DFT results

## Rb5HBr3F (Cm)
DFT (r2SCAN) results
mean atomic volume: 35 Å³/atom

## ordered InP0.6As0.2Sb0.2 (Cm), +0.75% (001) biaxial strain
DFT (r2SCAN) results
remark: without LO-TO splitting
maximum zone-center phonon frequency (no LO-TO splitting): 320 cm^-1

## CuInSn (P42/mmc), on the lattice of AuInSn
DFT (PBEsol) results
average DOS within approximately ±0.2 eV of the Fermi level: 0.390 states/eV per atom
ħω_p (directional average): 7.298 eV
in-plane Drude plasma frequency: 7.388 eV
c-axis Drude plasma frequency: 7.115 eV
mean ρ0 × λ over crystal directions: 10.53 10⁻¹⁶ Ω m²
basal-plane resistivity scaling figure of merit (ρ0λ): 10.24 10⁻¹⁶ Ω m²

## CdInAs2 (P2/m)
DFT (PBEsol) results
mean atomic volume: 23 Å³/atom

## AlB2-type ZrB2, -2.4% strain along [1-100], no Poisson relaxation
AM05 results
average DOS within approximately ±0.2 eV of the Fermi level: 0.096 states/eV per atom

## D022 NbPd3 (I4/mmm), -1% biaxial strain in the (110) plane
r²SCAN+SOC results
mean atomic volume: 15 Å³/atom
measured: unstrained NbPd3 (I4/mmm): volume 15.01 Å³/atom (diffraction)

## PdMoHf2 (Fm-3m)
DFT (r2SCAN) results
mean atomic volume: 18 Å³/atom

## GaIn5Sb6 (P31m)
SCAN results
computed electronic band gap: 0.0 eV

## Pd3ScAl2 (P4/mmm)
PET-OMAD-S (machine-learned potential) results
G_VRH: 46.91 GPa
Young's modulus E in the Hill approximation: 126.3 GPa
C11: 166.6 GPa
C12: 119.2 GPa
C13: 116.9 GPa
C33: 195.9 GPa

## HfSn2GeO8 (Cmm2)
GAM results
reciprocal of the direction-averaged inverse hole effective mass: 1.714 m0

## TiNb2Mn3 (P4/mmm), +0.5% uniaxial strain along [100]
r²SCAN+rVV10 results
average DOS within approximately ±0.2 eV of the Fermi level: 0.523 states/eV per atom
degree of spin polarisation around EF: -47.65 %
maximum site-projected spin moment: 0.542 Bohr magnetons

## AuGeAs2 (C2/m), +1.5% (010) biaxial strain
hybrid DFT (HSE06) results
lowest zone-center optical phonon frequency (negative if imaginary): -66.33 cm^-1

## Co4NiNb (F-43m)
DFT (PBEsol) results
mean atomic volume: 11 Å³/atom

## Nb2BC (Amm2)
DFT (PBEsol) results
remark: without LO-TO splitting
maximum zone-center phonon frequency (no LO-TO splitting): 615 cm^-1

## ordered Si0.5Ge0.25Sn0.25 (P3m1), -3% (10-10) biaxial strain
WC results
average DOS within approximately ±0.2 eV of the Fermi level: 0.158 states/eV per atom
average vF: 4.384 10⁵ m/s
strain energy: 20.14 meV/atom
average in-plane stress (tensile positive): -4.473 GPa

## Sc4As3Se (Cmmm)
HISS+SOC results
average DOS within approximately ±0.2 eV of the Fermi level: 0.189 states/eV per atom

## NaKS (P4/nmm)
PET-OMat-S+D3(BJ) (machine-learned potential) results
remark: without LO-TO splitting
maximum zone-center phonon frequency (no LO-TO splitting): 210 cm^-1

## IrPTe (Pca21)
DFT (r2SCAN) results
ΔHf: -0.6 eV/atom

## chalcopyrite AlCuS2, at p = 4 GPa
DFT (PBEsol) results
lowest zone-center optical phonon frequency (negative if imaginary): 72.58 cm^-1
directionally averaged lattice thermal conductivity κL at room temperature: 8.600 W/m-K
lattice thermal conductivity perpendicular to the c axis at room temperature: 8.554 W/m-K
c-axis lattice thermal conductivity at room temperature: 8.691 W/m-K
orientation-averaged phonon thermal conductivity at room temperature for isotopically pure material: 8.647 W/m-K

## ordered ZnS0.5Te0.5 (P3m1), +2% [11-20] uniaxial strain
Stillinger-Weber (force field) results
lowest zone-center optical phonon frequency (negative if imaginary): 49.36 cm^-1

## Ir2PtSi4 (R-3m), at p = 3 GPa
DFT (PBEsol) results
average DOS within approximately ±0.2 eV of the Fermi level: 0.325 states/eV per atom

## Sn2Ge5C (Cmm2), +1.6% (100) biaxial strain
PET-OMat-S (machine-learned potential) results
mean atomic volume: 24 Å³/atom

## ZnBe3SeTe3 (Pm), +1% (100) biaxial strain
DFT (PBEsol) results
computed electronic band gap: 1.5 eV

## PtTi3S4Se2Te2 (P1)
rVV10 results
bulk elastic modulus: 35 GPa

## LaFeSi3 (I4mm)
HSE12s results
C33: 227.3 GPa
C44: 73.15 GPa
Hill-averaged Poisson ratio: 0.246
polycrystalline longitudinal elastic wave velocity vl: 6.368 km s⁻¹
transverse acoustic velocity vT in polycrystalline form: 3.697 km s⁻¹
Debye temperature from elastic constants: 479.2 K

## CdSn4S2Se3 (R3m)
DFT (PBEsol) results
mean atomic volume: 32 Å³/atom

## ordered In0.25Al0.75As0.25Sb0.75 (Cm)
hybrid DFT (HSE06) results
lowest zone-center optical phonon frequency (negative if imaginary): 43.77 cm^-1

## Li2NaSe2S7 (Imm2)
DFT (r2SCAN) results
ΔHf: -0.5 eV/atom

## SnPbSSe (R3m), +2.4% (0001) biaxial strain
PET-OMat-S (machine-learned potential) results
mean atomic volume: 28 Å³/atom

## TiRaO3 (Pm-3m)
r²SCAN+D3(BJ)-ATM results
ΔHf: -3.3 eV/atom

## ordered Ga0.5Al0.5Se0.5S0.5 (P3m1)
PBEsol+D3(BJ) results
reciprocal of the direction-averaged inverse hole effective mass: 0.368 m0
G_VRH: 22.23 GPa
Young's modulus E in the Hill approximation: 56.03 GPa
C11: 109.1 GPa
C12: 29.69 GPa

## ordered Ti3In0.5Ga0.5 (P-6m2)
MACE-MPA-0 (machine-learned potential) results
G_VRH: 21.04 GPa
Young's modulus E in the Hill approximation: 59.61 GPa
C11: 141.4 GPa
C12: 135.5 GPa
C13: 76.22 GPa
C33: 216.3 GPa